Calculations on WMoSi4 in Cmme ((010)-plane biaxial strain: +2%) with PBEsol yield a volume of 13.8 Å³/atom.
Calculations on B2 LaMg in Pm-3m (-0.5% biaxial strain in the (110) plane) with PBE yield a volume of 30.9 Å³/atom. Experimentally, unstrained LaMg (Pm-3m) has a volume of 31.17 Å³/atom (diffraction).